Computed values

Task: estimate the PBE+D3(BJ) result for LiAu2 in P6/mmm.
Answer: density of states within about 0.2 eV of the Fermi energy 0.258 states/eV per atom and average Fermi velocity 11.92 10⁵ m/s

Task: estimate the CHGNet 0.3.0 (machine-learned potential) result for In₃GaN₄ in Pm, no. 6.
Answer: atomic volume 15 Å³/atom

Q: What does PBE give for YGa₂AlN₄ in Pm, no. 6?
A: The orientationally averaged effective hole mass (harmonic average) is 2.947 m0.

Q: What does MACE-MPA-0 (machine-learned potential) give for MgCd₃Zn₄O₈ in P3m1, no. 156?
A: The formation enthalpy is -1.5 eV per atom.

Task: estimate the AM05 result for BaB₆ in Pm-3m, no. 221 (ε_biax = +3% in the (111) plane) (remark: without LO-TO splitting).
Answer: maximum zone-center phonon frequency (no LO-TO splitting) 1067 cm⁻¹

Task: estimate the PBE result for GaAlB₂As₄ in Pmm2, no. 25 (remark: doubtful: it includes the strain energy of another functional's geometry).
Answer: formation enthalpy 0.4 eV per atom

Q: What does r2SCAN give for InV₄AlO₈ in C2/m, no. 12?
A: The total magnetic moment per atom is 0.0 μB per atom.

Q: What does r2SCAN give for Sr₃Mo₂CoO₉ in Cmcm, no. 63?
A: The maximum spin magnetic moment on a single atom is 2.450 μB.

Experimentally, unstrained NaBiO2 (C2/c) has a volume of 15.60 Å³/atom (diffraction).
Q: What does MACE-MPA-0 (machine-learned potential) give for NaBiO₂ in C2/c, no. 15 (-1.5% axial strain in the [001] direction)?
A: The atomic volume is 16 Å³/atom.

Q: What does r2SCAN give for Au₂WS₄ in P-42m, no. 111 (+3% [110] uniaxial strain, lateral dimensions fixed)?
A: The computed lowest direct bandgap is 1.087 eV.

Q: What does PBEsol give for a sheet of In2GaSb3Se9?
A: The computed Eg is 0.7 eV.

Q: What does r²SCAN+rVV10 give for Sn₅Ge₃O₈ in Cm, no. 8 (external pressure of 0.5 GPa)?
A: The me* is 0.39 m0.

Q: What does PBEsol+D3 give for In2AsSb in P3m1?
A: The formation enthalpy is -0.1 eV per atom.

Task: estimate the MACE-MPA-0 (machine-learned potential) result for Cd₂InAsO₂ in I4/mmm, no. 139.
Answer: lowest zone-centre optic mode frequency (negative when imaginary) -71.47 cm⁻¹

Task: estimate the LAK result for NiPt₇Si₈ in Pm, no. 6.
Answer: density of states within about 0.4 eV of the Fermi energy 0.243 states/eV per atom

Task: estimate the PBEsol result for a 2D sheet of Hf₄ZrSnS₁₂.
Answer: valence band maximum below the vacuum level 6.4 eV

Task: estimate the PET-OMat-S+D3(BJ) (machine-learned potential) result for BiSbSe2 in P3m1.
Answer: atomic volume 28 Å³/atom

Q: What does PBE+D3(BJ) give for a sheet of Bi3SbTe6?
A: The computed Eg is 0.9 eV.

Q: What does PET-OMat-S (machine-learned potential) give for α-Ga₂O₃ (ε_biax = +1% in the (0001) plane)?
A: The lowest zone-centre optic mode frequency (negative when imaginary) is 136.1 cm⁻¹.

Q: What does PBEsol give for HfMo₂Nb₂N₅ in I4mm, no. 107?
A: The atomic volume is 10 Å³/atom.

As measured, Fe3PO7 (R3m) has a volume of 11.54 Å³/atom (diffraction).
Q: What does PET-OMat-S (machine-learned potential) give for grattarolaite (Fe₃PO₇) (remark: not the ground state)?
A: The atomic volume is 12 Å³/atom.

Task: estimate the PBEsol result for CdZnSeTe in P3m1, no. 156 (remark: doubtful).
Answer: average ε∞ 8.524 and directionally averaged long-wavelength refractive index 2.920

Task: estimate the LDA result for GeBiSb₃Te₇ in P3m1, no. 156 (remark: without LO-TO splitting).
Answer: maximum zone-center phonon frequency (no LO-TO splitting) 170 cm⁻¹

Task: estimate the PBEsol result for Y₂SSe₂ in P-6m2, no. 187 (ε_biax = -1% in the (0001) plane).
Answer: lowest zone-centre optic mode frequency (negative when imaginary) -92.39 cm⁻¹ and average ε∞ 6.505